Simulation summary

When rhombohedral KAl7Si2F30 (space group R-3m) is calculated with DFT-HSE06, the theoretical band gap is 9.30 eV.

When cubic SnSe2 (space group Fd-3m) is calculated with QSGW, the theoretical band gap is 1.36 eV. Experimentally, SnSe2 (1T layered hexagonal (trigonal), P-3m1) has a band gap of 1.21 eV (77.6 K, scanning tunneling spectroscopy).

When rhombohedral CuGeAsTe (space group R3m) is calculated with DFT-HSE06, the theoretical band gap is 0.00 eV.

We ran DFT-HSE06 on monoclinic TlGd4Al3Ta2O16 (space group C2/c) and found that its theoretical band gap is 4.15 eV.

We ran r2SCAN+U on trigonal CuCo5Au6O12 (space group P-31m) and found that its theoretical band gap is 0.00 eV.

We ran r2SCAN+rVV10 on Mg14SiTe16 (space group Cmm2) and found that its theoretical band gap is 1.66 eV.

When orthorhombic BaAgScSe3 (space group Cmcm) is calculated with DD-r2SCANH with spin-orbit coupling, the theoretical band gap is 1.88 eV.

When monoclinic K8FeSb7S16 (space group C2) is calculated with DFT-HSE06, the theoretical band gap is 1.93 eV.

We ran G0W0 with spin-orbit coupling on Ag2HgSiTe4 (space group I-4) and found that its theoretical band gap is 0.97 eV.

When high-temperature BaGeO3 is calculated with DD-r2SCANH with spin-orbit coupling, the theoretical band gap is 7.23 eV.

We ran DFT-HSE06 on trigonal Mg63Zn8GeN48 (space group P3) and found that its theoretical band gap is 0.92 eV.

When cubic Tl3TaS4 (space group I-43m) is calculated with r2SCAN+rVV10, the theoretical band gap is 2.82 eV. In the lab, it shows a band gap of 2.7 eV (optical absorption edge).